crystal; symmetry; case; experiment; theory; result
TiTaAl6; Cmmm; (001)-plane biaxial strain: -1.5%; -; DFT (LDA); "lattice constant a 5.274 Å; lattice constant b 8.361 Å; lattice constant c 5.378 Å; density 5.472 g/cm³; mean distance to the nearest neighbour 2.637 Å; shortest distance from Ta to its first shell of neighbours 2.637 Å"
half-Heusler YPtBi; -; under uniaxial strain of -2% in the [111] direction; unstrained YPtBi (F-43m): a = 6.651 Å (single crystal); DFT-PBE; "lattice constant a 6.728 Å; density 10.75 g/cm³; mean distance to the nearest neighbour 2.879 Å; shortest distance from Y to its first shell of neighbours 2.879 Å; longest distance from Y to its first shell of neighbours 2.925 Å; mean transverse strain 0.615 %"
Li4AuCuSb2; R3m; -; -; DFT-PBEsol; "lattice constant a 4.513 Å; lattice constant c 22.08 Å; density 6.802 g/cm³; mean distance to the nearest neighbour 2.715 Å; shortest distance from Li to its first shell of neighbours 2.704 Å; longest distance from Li to its first shell of neighbours 3.249 Å"
WMoS3Te; P3m1; (0001)-plane biaxial strain: -3%; -; PBE+D3(BJ); "lattice constant a 3.133 Å; lattice constant c 12.66 Å; density 7.771 g/cm³; mean distance to the nearest neighbour 2.443 Å; shortest distance from Mo to its first shell of neighbours 2.376 Å; longest distance from Mo to its first shell of neighbours 2.697 Å"